## Sn3AlLu2O6 [C2/m], in the Lu2ScSn3O6 lattice
r2SCAN results
density of states within about 0.4 eV of the Fermi level: 0.125 states/eV per atom

## Au4Cr [C2/m], (001) in-plane biaxial strain of +4.5%
MS-PBEl results
density of states within about 0.4 eV of the Fermi level: 0.449 states/eV per atom
largest spin moment on one atom: 3.758 μB
energy relative to the unstrained cell: 31.48 meV/atom
mean in-plane stress, positive in tension: 5.763 GPa
measured: unstrained Au4Cr (Au4X structure, I4/m): ordered moment 3.2 μB (for Cr, literature magnetic measurement)